Computed values

Ga$_2$In$_2$SSe$_3$ (P3m1) / HSE06@PBE / calculated smallest direct gap 1.228 eV
AsGa$_2$In$_3$P$_4$ (R3m) / DFT (PBE) / calculated smallest direct gap 0.300 eV
InK$_2$Tl (F-43m) / DFT (PBE) / density 4.779 g/cm³ / mean distance to the nearest neighbour 3.553 Å / lattice constant a 8.205 Å / mean distance from the K site to its 8 nearest neighbours 3.553 Å
NaYF$_4$ (sodium yttrium fluoride) (R-3m) / DFT (PBE) (remark: doubtful; without LO-TO splitting) / highest zone-center phonon 442 cm⁻¹
MgSb$_2$Si (Pna2$_1$) / GLLB-SC / calculated smallest direct gap 1.679 eV
Fe (iron) (I4/mmm), +1.6% axial strain along [100] at fixed cross-section / MEAM (force field) (remark: doubtful) / energy relative to the unstrained cell 2.310 meV/atom / uniaxial stress, positive in tension 3.822 GPa
Ta$_2$O$_5$ (tantalum pentoxide) (Cmmm), +1.5% [001] uniaxial strain / RPBE / volume 14 Å³ per atom; vs lab value: unstrained Ta2O5 (Pmmm): volume = 12.73 Å³/atom (diffraction)
2H-indium arsenide, ε$_{biax}$ = +0.5% in the (11-20) plane / GFN1-xTB (tight binding) / volume 28 Å³ per atom; vs lab value: unstrained InAs (F-43m): volume = 27.79 Å³/atom (diffraction)